{"formula": "gamma-Ca3(PO4)2", "xc": "r2SCANh", "atomic volume [Å3/atom]": 11, "lab value": "volume = 11.42 Å³/atom (diffraction)"}
{"formula": "tetragonal Cs2PdBi2", "sg": "P4/mmm", "xc": "GGA-PBE", "atomic volume [Å3/atom]": 47}
{"formula": "cristobalite-type BAsO4", "sg": "I-4", "xc": "r²SCAN", "atomic volume [Å3/atom]": 11, "lab value": "volume = 11.26 Å³/atom (diffraction)"}
{"formula": "Pd2HgIn", "sg": "P4/mmm", "xc": "r²SCAN", "atomic volume [Å3/atom]": 17}